First-principles data

Calculations on Cs₂TaO₂N (No. 63) with HSEsol yield a volume of 20.6 Å³/atom.
In the lab, CuH4BO4Cl (P4/n) shows a volume of 9.67 Å³/atom (diffraction). Calculations on bandylite (CuH₄BO₄Cl) with r2SCAN+rVV10 yield a volume of 9.4 Å³/atom.
Calculations on K2MnVCl6 (R-3) with r2SCAN+U yield a volume of 24.7 Å³/atom.
Calculations on V₁₁Rh₅ (No. 115) with DFT (r2SCAN) yield a volume of 13.4 Å³/atom.
Calculations on CsPt₃Pb (No. 63) with DFT (r2SCAN) yield a volume of 28.2 Å³/atom.
Calculations on VWC2 (R3m) with DFT (r2SCAN) yield a volume of 9.7 Å³/atom.
With DFT (r2SCAN), we obtain for H₂SiO₂ (No. 178) a volume of 10.9 Å³/atom.
Calculations on Ba5La3As6 (P1) with DFT (r2SCAN) yield a volume of 32.7 Å³/atom.